Formula  Space group  Case  Theory  Calculated energy band gap [eV]  lab value
monoclinic HfZrTiPd2Ni2As4  Pm, #6  -  HSEsol  0.00  -
trigonal Ni9Pb2Ge  P-3m1, #164  -  hybrid DFT (HSE06)  0.00  -
hexagonal Hf6PdGa2  P-62m, #189  (10-10) face, 13.5 Å film  DFT (PBEsol)  0.00  -
monoclinic ordered Cd0.6Zn0.4Te  Cm, #8  (0 1 0) face, 8.9 Å film  DFT (r2SCAN)  2.00  Cd0.6Zn0.4Te (alloy, F-43m): band gap = 1.84 eV (film, 4.5 K, exciton photoluminescence plus binding energy)